DFT results

At the HSE06 level, Sc-site Si (Si_Sc) in a sheet of ScTeCl (+1% in-plane biaxial strain, 8.33% Si doping) (remark: doubtful) shows an E_vac − E_VBM of 5.08 eV.
At the LDA level, a Pb3Cd2Se5(010) slab [C2/m, #12] (6.0 Å thick film) shows an E_vac − E_VBM of 4.96 eV.
According to LDA, a two-dimensional (2D) nanosheet of orthorhombic GeSe (2 ML) has an E_vac − E_VBM of 4.44 eV. In the lab, GeSe (orthorhombic (GeS-type, Pnma)) shows an ionisation energy of 5.47 eV (photoemission).
At the LDA level, the (11-20) surface of CdZnSeTe [R3m] (10.5 Å film) shows an E_vac − E_VBM of 5.43 eV.
At the r2SCAN level, the (11-20) surface of Ga2AlAs3 [P3m1] (8.1 Å film) shows an E_vac − E_VBM of 5.37 eV.
At the LDA level, a sheet of MoTeSe [C2/m] (2 layers) shows an E_vac − E_VBM of 5.00 eV.
At the LDA level, an alpha-Rh2O3(0001) slab (6.9 Å thick film) shows an E_vac − E_VBM of 5.21 eV.
According to HSEsol, the (100) surface of stishovite (SiO2) [P4_2/mnm, #136] (18.9 Å thick film) has an E_vac − E_VBM of 9.96 eV. In the lab, SiO2 (amorphous) shows an ionisation energy of 9.4 eV.
At the HSE06@PBE level, a CdMgTe2(11-20) slab [P3m1, #156] (9.3 Å thick film) shows an E_vac − E_VBM of 6.11 eV.
At the AM05 level, a (11-20) thin film of CdHgTe2 (~7 Å thick ({110} of the parent cubic lattice), outermost Te replaced by Se) shows an E_vac − E_VBM of 5.45 eV.
At the PBEsol level, an In2O3(100) slab [C2/m, #12] (5.8 Å thick film) shows an E_vac − E_VBM of 6.39 eV. In the lab, In2O3 (Ia-3) shows an ionisation energy of 8.15 eV.
At the PBE level, the (11-20) surface of GaAlSb2 [R3m] (8.7 Å film) shows an E_vac − E_VBM of 4.54 eV.
According to PBEsol, a SnSiO4(010) slab [P2_12_12, #18] (7.4 Å thick film) has an E_vac − E_VBM of 7.08 eV.
At the r2SCAN+rVV10 level, the (110) surface of thortveitite-type Cd2As2O7 [C2/m] (5.5 Å film) shows an E_vac − E_VBM of 7.84 eV.
At the r2SCAN level, a two-dimensional (2D) nanosheet of rhombohedral BN (3 ML) (remark: doubtful) shows an E_vac − E_VBM of 6.09 eV.
According to r2SCAN, a tetragonal SiS2(110) slab (13.3 Å thick film) has an E_vac − E_VBM of 7.03 eV.
According to PBEsol, a neutral S vacancy defect (Vac_S) in a sheet of SnS2 (simulation box of 36 atoms) has an E_vac − E_VBM of 5.82 eV.
According to PBE, a two-dimensional (2D) nanosheet of Hf2ZrSe6 has an E_vac − E_VBM of 5.57 eV.
At the LDA level, a Sc3InAlN5(110) slab [I4mm, #107] (4.4 Å thick film) shows an E_vac − E_VBM of 4.13 eV.
According to r2SCAN, a (110) thin film of InSb (thickness ~9 Å, P replacing the outermost Sb atoms) has an E_vac − E_VBM of 5.08 eV.
According to PBEsol, a sheet of HfSSe [C2/m] (3 layers) has an E_vac − E_VBM of 5.76 eV.
At the PBE+D3 level, a two-dimensional (2D) nanosheet of SnBeS2 [Cm, #8] (3 ML) (remark: doubtful) shows an E_vac − E_VBM of 5.91 eV.
At the PBE+D3(BJ) level, a two-dimensional (2D) nanosheet of HfZrS4 [P2/m, #10] (2 ML) shows an E_vac − E_VBM of 6.34 eV.
According to PBEsol+D3(BJ), a SrCaTe2(110) slab [P4/mmm, #123] (16.2 Å thick film) has an E_vac − E_VBM of 4.35 eV.